rhombohedral TaTiC2 in R-3m, -1.5% (0001) biaxial strain by DFT (PBEsol) => lattice constant a 3.051 Å, lattice constant c 15.26 Å, density 10.24 g/cm³, mean distance to the nearest neighbour 2.164 Å, shortest distance from Ti to its first shell of neighbours 2.156 Å, longest distance from Ti to its first shell of neighbours 2.156 Å
monoclinic Co3PtGeSi3 in Pm by DFT (PBEsol) => formation energy -0.58 eV per atom
4H-Ge, (0001)-plane biaxial strain: +2.25%, cell clamped out of plane by CHGNet 0.3.0 (machine-learned potential) => lowest optical phonon at the zone centre (negative if imaginary) 21.75 cm⁻¹
Hf2Ti2S4TeSe3, sheet, -0.75% uniaxial strain along a shortest lattice vector by r2SCAN meta-GGA (remark: doubtful) => ionization potential 5.59 eV
La4Zr3O12 in R-3, -1% biaxial strain in the (0001) plane by DFT (PBEsol) => lattice constant a 5.747 Å, lattice constant c 26.67 Å, density 6.669 g/cm³, mean distance to the nearest neighbour 2.129 Å, shortest distance from Zr to its first shell of neighbours 2.038 Å, longest distance from Zr to its first shell of neighbours 2.151 Å
cubic Ir4ScLiO8 in F-43m by MACE-MPA-0 (machine-learned potential) => formation energy -1.21 eV per atom
orthorhombic AlB5P6 in Amm2, 4 GPa by GFN1-xTB (tight binding) => density of states within about 0.4 eV of the Fermi level 0.102 states/eV per atom
orthorhombic AlInZnO4 in Imma, +2.25% [100]/[001] shear strain by DFT (PBE) => mean electron effective mass 0.24 electron masses
hexagonal Ti3C2Ge in P63/mmc, -0.75% (0001) biaxial strain by DFT (PBEsol) => lowest optical phonon at the zone centre (negative if imaginary) 86.45 cm⁻¹
trigonal PtPd in P-3m1 by r2SCAN meta-GGA => volume 15.2 Å³ per atom
orthorhombic Sn15C in Amm2 by DFT (PBEsol) => theoretical band gap 0.00 eV
tetragonal SnSrN2 in P4/nmm, 20 GPa by TPSS => theoretical band gap 1.12 eV
hexagonal BaZrSe3 in P63/mmc, at 3 GPa by DFT (PBE) (remark: without LO-TO splitting) => highest zone-center phonon frequency 294 cm⁻¹
trigonal Al2ScInN4 in P3m1 by revPBE => hole mass (harmonic mean over directions) 0.741 m_e
trigonal W2SSe3 in P-3m1 by PET-OMAD-S+D3(BJ) (machine-learned potential) => energy relative to the P3m1 order 2.736 meV/atom
rhombohedral ScTe2Sb3Se in R3m by DFT (PBE) => volume 29.4 Å³ per atom
zinc-blende AlP by r2SCAN meta-GGA => volume 20.6 Å³ per atom
CdZn3O4 in P3m1 by BLYP => theoretical smallest direct gap 0.349 eV [expt.: CdZn3O4 (alloy, P63mc): band gap = 2.46 eV (film, near-band-edge luminescence)]
orthorhombic AlSc4N5 in Immm, +2.4% (010) biaxial strain by PET-MAD-S 1.6 (machine-learned potential) => volume 11.1 Å³ per atom
hcp Tm in P63/mmc by DFT (PBE) => density of states within about 0.2 eV of the Fermi level 11.10 states/eV per atom, mean Fermi velocity 0.343 10⁵ m/s, spin polarisation near the Fermi level -91.19 %, largest spin moment on one atom 1.211 μB [expt.: ordered moment = 7 μB (hexagonal, for Tm, neutron diffraction)]
orthorhombic H2TeO4 in P212121, -1.5% (001) biaxial strain by r2SCAN+D3(BJ) => longest distance from H to its first shell of neighbours 1.008 Å, strain normal to the (001) plane 1.806 %
hexagonal FeCo in P-6m2, uniaxial strain ∥ [0001]: +2% by DFT (PBEsol) (remark: doubtful) => volume 9.9 Å³ per atom [expt.: unstrained FeCo (Pm-3m): volume = 11.66 Å³/atom (diffraction)]
CuHf in Pm-3m by revPBE => formation energy -0.10 eV per atom
FeSi-type CoSi, -4.5% (001) biaxial strain by GFN1-xTB (tight binding) => energy relative to the unstrained cell 56.66 meV/atom, mean in-plane stress, positive in tension -18.43 GPa